When unstrained TiN (rock-salt (B1), Fm-3m) is measured, the band gap is 0 eV (a metal, no gap). r2SCAN+rVV10 gives delta-titanium nitride ((001)-plane biaxial strain: +1.5%) a calculated band gap of 0.00 eV.
PBEsol gives Ba2ZrTiO6 (P4/mmm) (-1% uniaxial strain along [001]) (remark: doubtful) an average electron effective mass of 0.66 m_0.
r2SCAN gives Li2FeTe2 (P-4m2, No. 115) (FM) a net spin moment of 0.80 Bohr magnetons per atom.
PET-OMat-S (machine-learned potential) gives TiNbRh4Al2 (Pmm2, No. 25) a bulk modulus of 175 GPa.
PBEsol gives InVSe4 (P21/c, No. 14) (AFM stacking of FM (001) layers) a ρ of 6.363 g/cm³ and a mean nearest-neighbor separation of 2.495 Å.
GFN1-xTB (tight binding) predicts that InAl2P3 (I-4m2, No. 119) has a V/N of 23.1 Å³ per atom.
In experiments on BeO (adamantine), the band gap is 10.5 eV (300 K). GW (G₀W₀@PBE) predicts that β-beryllium oxide has a calculated band gap of 9.96 eV.
r2SCAN predicts that a sheet of SnGe2TeS2Se3 (on the lattice of SnPt2TeS2Se3) (remark: doubtful) has a work function φ of 5.68 eV.
In the lab, unstrained B (R-3m) shows a volume of 7.32 Å³/atom (diffraction). PBEsol predicts that α-boron (R-3m, No. 166) (uniaxial [1-100] strain of -3%) has a V/N of 7.0 Å³ per atom.
r2SCAN gives YAlN2 (P4/mmm) a formation energy per atom of -1.19 eV/atom.
PBE gives Pt2GeSi (Pmma, No. 51) ((001)-plane biaxial strain: +1.5%) a V/N of 15.9 Å³ per atom.
LDA gives RbGaCuN2 (P-4m2, No. 115) (in the RbScCuN2 lattice) a mean nearest-neighbor separation of 2.212 Å and a mean Ga-site bond distance (CN = 4) of 1.994 Å.
AM05 predicts that Mg2SnSiO6 (Cm, No. 8) has a bulk modulus of 82 GPa.
PBE gives PdNi6Cu2Sn3 (P-3m1, No. 164) a DOS within ~0.4 eV of E_F of 0.567 states/eV per atom.
r2SCAN0 predicts that MgHgZn2O4 (P3m1, No. 156) (+4.5% shear deformation between [0001] and [1-100]) has a calculated direct band gap of 1.911 eV.
LDA predicts that MnVTe4 (P-6m2, No. 187) has a calculated band gap of 0.00 eV.
PBE predicts that Li2BiNbO6 (R3, No. 146) has a ρ of 5.995 g/cm³, a mean nearest-neighbor separation of 1.984 Å, a lattice constant a of 5.280 Å, a lattice parameter c of 14.17 Å and a mean Bi-site bond distance (CN = 6) of 2.140 Å.
PBEsol predicts that a 2D sheet of MnNi2Cl6 has a net spin moment of 1.00 Bohr magnetons per atom.
PBE predicts that V3Co4NiSi4 (Pm, No. 6) has a lattice constant a of 5.863 Å, a lattice parameter b of 3.567 Å, a lattice parameter c of 6.841 Å, a ρ of 6.495 g/cm³, a mean nearest-neighbor separation of 2.322 Å and a β (conventional cell) of 90.48 deg.
PBEsol predicts that YNb (P-6m2, No. 187) has a lattice constant a of 3.151 Å, a lattice parameter c of 5.232 Å, a ρ of 6.711 g/cm³, a mean nearest-neighbor separation of 3.151 Å and a minimum distance from Nb to any other atom of 3.151 Å.
In experiments on CsBr (Pm-3m), the density is 4.43 g/cm³ (initial density of shock specimen) and a = 4.286 Å (CsCl type, 298 K). PBEsol gives B2 cesium bromide a ρ of 4.612 g/cm³, a mean nearest-neighbor separation of 3.678 Å, a lattice constant a of 4.247 Å and a minimum distance from Cs to any other atom of 3.678 Å.
PBE+D3(BJ) gives InGaTe2 (P63mc, No. 186) a ρ of 5.642 g/cm³, a mean nearest-neighbor separation of 2.690 Å, a lattice constant a of 4.178 Å, a lattice parameter c of 17.12 Å and a mean Te-site bond distance (CN = 3) of 2.768 Å.
LDA gives indium niobate (P-4m2, No. 115) (2 GPa) a directionally averaged hole effective mass (harmonic mean) of 1.533 m_0.
GFN1-xTB (tight binding) predicts that Ge9Si7 (Pm) (+1.2% biaxial strain in the (100) plane) has a V/N of 23.6 Å³ per atom.